TaNb2C (P63/mmc) / MACE-MPA-0 (machine-learned potential) / mean atomic volume 15.2 Å³/atom
LaRh2Zn4 (I4/mmm) / HSE06 / bulk modulus K 117 GPa
HfZr2Cu (P4/mmm), ε_biax = +1.6% in the (001) plane / PET-OMat-S (machine-learned potential) (remark: without LO-TO splitting) / highest-frequency Γ mode without LO–TO splitting 173 cm⁻¹
Zn2ScIn3O8 (R-3m) / PBEsol / second-order elastic constant C13 103.5 GPa / second-order elastic constant C33 234.1 GPa / second-order elastic constant C44 57.66 GPa / ν (Hill average) 0.321 / longitudinal sound speed in the polycrystalline material 6.165 km s⁻¹ / transverse wave speed c_T in a polycrystalline solid 3.168 km s⁻¹
Ga3B2As4Sb (Imm2) / PET-OMat-S (machine-learned potential) / mean atomic volume 20.5 Å³/atom
ordered HgS0.75Te0.25 (Cm) / PET-OMat-S (machine-learned potential) / formation enthalpy -0.11 eV atom⁻¹
Mg2Hg2SSe3 (P3m1) / mTASK / electron effective mass m* 0.15 m_e
calcium thioaluminate (I422) / HSE06 / calculated lowest direct band-gap energy E_dir 4.802 eV [expt.: CaAl2S4 (Fddd): band gap = 4.63 eV (single crystal, 300 K, optical energy gap)]
Sr2YAgF8 (I4/mmm) / HSE06 / calculated lowest direct band-gap energy E_dir 5.433 eV
ZnCdSn2P3As (P1), ε_biax = -1% in the (001) plane / r²SCAN / strain energy E_s 1.467 meV/atom / average in-plane stress (tensile positive) -0.968 GPa
KNa2Au3P2 (R-3m), +4.5% shear strain between [1-100] and [0001] / r²SCAN / frequency of the lowest Γ-point optical mode (negative values denote imaginary frequencies) 27.82 cm⁻¹
RhPtAs (F-43m) / PBEsol / volumetric mass density 12.99 g cm⁻³ / average nearest-neighbor distance ⟨d_NN⟩ 2.492 angstrom / a-axis lattice constant 5.756 angstrom / mean distance between the platinum site and the 4 closest atoms 2.492 angstrom
gallium antimonate (P21/c) / r²SCAN / formation enthalpy -1.79 eV atom⁻¹
Cl3F (Cmc21), external pressure of 6 GPa / TASK / calculated lowest direct band-gap energy E_dir 3.206 eV
RbMgTlF4 (I4mm) / r²SCAN+D3(BJ) / total (electronic + ionic) dielectric constant 12.7
Li4CaAs2 (R-3m) / PBEsol / mean atomic volume 17.6 Å³/atom
Sr2CaMg6Sb6 (P-31m) / PET-OMat-S (machine-learned potential) / formation enthalpy -0.73 eV atom⁻¹
Ba3S2Te (P-3m1) / PET-OMAD-S+D3(BJ) (machine-learned potential) / bulk modulus K 43 GPa
CaAgAsO4 (Cmcm) / N12 / formation enthalpy -1.67 eV atom⁻¹
MgLa2GeO6 (R-3), external pressure of 5 GPa / LDA / mean atomic volume 11.1 Å³/atom
Ba3Mg3AsP2H3 (R3) / PBEsol / bulk modulus K 42 GPa
Ge3S5Se (Cm) / PET-MAD-S 1.6+D3(BJ) (machine-learned potential) / frequency of the lowest Γ-point optical mode (negative values denote imaginary frequencies) 76.27 cm⁻¹
Ta5Mo (P-3m1) / r²SCAN / out-of-plane (c-axis) ρλ product 7.655 10⁻¹⁶ Ω m²
Ca2S5O (C2) / PBEsol / mean atomic volume 20.6 Å³/atom
Ba3Ag2Cd2As4 (P-3m1) / B1WC / calculated band gap 0.59 eV
CsKAuBi (Ama2) / PBEsol / bulk modulus K 14 GPa
ordered Mg0.5Zn0.5O (P-6m2), +3% (10-10) biaxial strain, out-of-plane dimension fixed / LDA / strain energy E_s 18.69 meV/atom / average in-plane stress (tensile positive) 8.976 GPa
SrCu2Sn2 (C2/m), uniaxial strain ∥ [001]: +1% / PBEsol / frequency of the lowest Γ-point optical mode (negative values denote imaginary frequencies) 95.06 cm⁻¹
Zr2Ga (I4/mcm) / PET-MAD-S 1.6 (machine-learned potential) / mean atomic volume 20.6 Å³/atom [expt.: volume = 20.39 Å³/atom (diffraction)]
Ca2La4CoNi3 (Cm) / PBEsol / average DOS within approximately ±0.2 eV of the Fermi level 0.835 states/eV per atom
Ga5N2As2Sb (R3m), ε_biax = +1% in the (0001) plane / HSE12s / strain energy E_s 2.090 meV/atom / average in-plane stress (tensile positive) 1.726 GPa
Rb2NaGaI4 (P2/m) / r²SCAN / electron effective mass m* 0.55 m_e